DFT (r2SCAN) gives NiIn2 (P4/mmm) a density of 8.159 g/cm3, an average nearest-neighbor distance of 2.673 Å, a cell length a of 4.444 Å, a lattice parameter c of 2.971 Å and an average nearest-neighbor distance at the 10-coordinate Ni site of 2.733 Å. hybrid DFT (HSE06) gives rhombohedral CsRb₂PF₆ (R3, #146) (remark: without LO-TO splitting) a highest Γ-point phonon frequency of 735 1/cm. DFT-PBEsol predicts that CrCo5 (Cmmm) (remark: doubtful; without LO-TO splitting) has a highest Γ-point phonon frequency of 271 1/cm. DFT (r2SCAN) predicts that rhombohedral Rb₃NbSeTe₃ (R3m, #160) (biaxial ε∥ = +2.4%, (0001) plane) has a strain perpendicular to the (0001) plane of -1.462 %. DFT-PBEsol predicts that cubic Zn₂CuAs (Fm3̄m, #225) has an enthalpy of formation of 0.21 eV/atom. DFT (r2SCAN) gives CaLaPdCu (Amm2) a resistivity ρ at 300 K of 34.7 uOhm cm. optB86b-vdW gives orthorhombic ZrMo₃B₄ (Pmm2, #25) (remark: doubtful: it includes the strain energy of another functional's geometry) an enthalpy of formation of -0.59 eV/atom. DFT (r2SCAN) gives tetragonal ordered MnCo₂Al₁.₅In₁.₅ (I4/mmm, #139) an average nearest-neighbor distance at the 12-coordinate Co site of 2.714 Å. DFT (r2SCAN) gives trigonal TiVRuC (P3̄m1, #164) an enthalpy of formation of -0.57 eV/atom. DFT (r2SCAN) gives CaPb4S5 (Immm) a hole eff. mass (directional harmonic avg.) of 0.231 m0. MACE-MPA-0 (machine-learned potential) predicts that tetragonal LaLuScAg₃ (I4/mmm, #139) has a cell volume per atom of 23.4 Å^3/atom. DFT-PBEsol gives Ti2RuPtGa2 (P-6m2) a compression modulus of 184 GPa. hybrid DFT (HSE06) predicts that cubic Nb₆IrAl (Pm3̄, #200) has a compression modulus of 209 GPa. Measurements on TiSe2 (P-3m1) find a volume of 21.80 Å³/atom (diffraction). DFT (r2SCAN) predicts that monoclinic TiSe₂ (titanium diselenide) (P2₁/c, #14) has a cell volume per atom of 21.0 Å^3/atom. DFT-PBEsol predicts that GaSc4N5 (Imm2) has a cell volume per atom of 13.6 Å^3/atom. SevenNet-0 (machine-learned potential) predicts that rhombohedral ordered Sn₀.₅Ge₀.₃Si₀.₂ (R3m, #160) has a C44 of 13.41 GPa, a Poisson's ratio from the Hill-averaged bulk and shear moduli of 0.373, a HV (empirical estimate) of 1.940 GPa, a polycrystalline longitudinal sound velocity of 3.564 km/s, a polycrystalline shear wave velocity of 1.606 km/s and a Debye temperature from elastic constants of 175.7 K.